Computed values

| Crystal | Symmetry | Case | observed | Theory | Result |
|---|---|---|---|---|---|
| Hg₅PdPr | P4/mmm, tetragonal | (100) surface plane | - | r2SCAN meta-GGA | surface energy σ 0.6 J/m2 |
| Bi₂O₇Os₂ pyrochlore | - | (100) surface plane | - | r2SCAN meta-GGA | work function φ 4.4 eV |
| SnVO4 | Cmmm | - | - | HSE06 hybrid DFT | calculated min. direct gap 2.92 eV |
| CuSSb | Pnma, orthorhombic | (011) surface plane | - | r2SCAN meta-GGA | surface energy σ 0.4 J/m2 |
| AuInZr | P6̄2m, hexagonal | - | - | r2SCAN+rVV10 | bulk modulus K 135 GPa |
| Ba₄Hf₃O₁₀ | I4/mmm, tetragonal | - | - | HSE06 hybrid DFT | calculated bandgap energy 5.2 eV |
| Al₂Ca₅Sb₆ | Pbam, orthorhombic | - | band gap 0.5 eV | HSE06 hybrid DFT | calculated bandgap energy 0.7 eV |
| MnO₈Sn₂Sr₂ | C2/m, monoclinic | - | - | r2SCAN+U | volume per atom 14 Å³/atom |
| MgN₅Ti₄ | I4/m, tetragonal | (001) surface plane | - | RPBE | energy of nitrogen adsorption with the revised Perdew–Burke–Ernzerhof (RPBE) functional 1.39 eV |
| L10 AuCu | - | - | volume 14.39 Å³/atom (diffraction) | r2SCAN meta-GGA | volume per atom 15 Å³/atom |
| LiTa2N3 | P63/mcm | - | - | r2SCAN meta-GGA | bulk modulus K 258 GPa |
| CaMnO₃ | Pnma, orthorhombic | element: O, face: (1 0 0) | - | r2SCAN meta-GGA | E_f(V_O) at the surface 2.12 eV |